Crystal; Symmetry; System; Theory; Remark; Result; expt.
Ba2PtAgN (barium platinum silver nitride); P4/mmm; -; SevenNet-0 (machine-learned potential); -; average volume per atom 28.4 Å³ per atom; -
HgRb2GeSe4; I-42m; -; r2SCAN; -; "lattice parameter a 8.307 Å; lattice constant c 6.992 Å; density 5.231 g/cc; average nearest-neighbor distance 2.700 Å; minimum first-shell distance around Hg 2.725 Å; first-shell Hg bond distance (max.) 2.725 Å"; -
Cu2CaSnSe3S; Cm; -; PET-OMat-S (machine-learned potential); -; bulk modulus B 49 GPa; -
ordered Hf0.5Ti0.5SeTe; Pm; -; r²SCAN+D3(BJ); -; E_f -1.15 eV atom⁻¹; -
intermetallic ScCu4Zn; F-43m; -; HSE06; -; bulk modulus B 111 GPa; -
Mn3CuN; P-4m2; -; PBEsol+SOC; -; net magnetic moment μ 0.00 μB/atom; -
ordered BeHgS0.5Te1.5; Pmm2; -3% biaxial strain in the (001) plane, other dimensions held; vdW-DF2; without LO-TO splitting; ω_max(Γ) 470 cm^-1; -
Li2BaP2 (lithium barium phosphide); I4/mmm; -; WC; -; average volume per atom 19.6 Å³ per atom; -
intermetallic MnFe3Al2; Cmmm; -; PBEsol; -; "lattice parameter a 3.991 Å; b-axis length 11.91 Å; lattice constant c 2.789 Å; density 6.924 g/cc; average nearest-neighbor distance 2.397 Å; mean separation ⟨d⟩ between manganese and its 8 closest neighbors 2.402 Å"; -
Ca2BiSbO6; R3; -; vdW-DF3-opt2; -; average volume per atom 14.3 Å³ per atom; -
ZrO2 (zirconium dioxide); P42/nmc; -1% biaxial strain in the (100) plane; rigid-ion Morse (force field); -; average volume per atom 10.9 Å³ per atom; unstrained ZrO2 (P42/nmc): volume 11.13 Å³/atom (diffraction)
GeS (germanium monosulfide); Pmn21; -; HSE06; -; theoretical electronic band gap 1.18 eV; GeS (Pnma): band gap 1.77 eV (298 K)
ordered BCl1.5I1.5; P-6; -; rVV10; -; theoretical direct band gap 2.659 eV; -
intermetallic EuMg2Au; Cmcm; -; r²SCAN+SOC; -; "DOS near E_F (about ±0.2 eV) 1.103 states/eV per atom; highest spin magnetic moment among all atomic sites 6.503 μB; largest orbital moment magnitude on any atom 0.288 μB"; -
MgLa2; Cmcm; -0.5% biaxial strain in the (001) plane; r2SCAN; -; "first-shell La bond distance (max.) 4.188 Å; out-of-plane strain normal to (001) 0.290 %"; -
MgSO4 (magnesium sulphate); Cmcm; -; PBEsol; -; average volume per atom 11.0 Å³ per atom; volume 10.96 Å³/atom (4 K, diffraction)
CaPb3F8 (calcium lead fluoride); Pm-3m; -; rMS-RPBEl; -; average electron effective mass 2.09 mₑ; -
SnS (tin(II) sulfide); I41md; -; PBEsol; -; average volume per atom 23.8 Å³ per atom; SnS (Pnma): volume 24.31 Å³/atom (diffraction)
Cu2Sn2As3Sb; C2; -; MACE-MPA-0 (machine-learned potential); -; average volume per atom 26.1 Å³ per atom; -
Rb3ClBr2; P-3m1; on the lattice of Cs3ClBr2; LDA; without LO-TO splitting; ω_max(Γ) 122 cm^-1; -
CaPbCdO2ICl; Cm; -; PBEsol; without LO-TO splitting; ω_max(Γ) 493 cm^-1; -
NaFeO6Cl; P312; -; MACE-MPA-0+D3(BJ) (machine-learned potential); doubtful: it relaxed to a cell whose proportions differ from the given one's by over 8%; bulk modulus B 60 GPa; -
In2YCsBr5Cl; P1; -; PBEsol; -; E_f -1.52 eV atom⁻¹; -
Au3Na2KSbAs; R3m; -; HSE06; without LO-TO splitting; ω_max(Γ) 224 cm^-1; -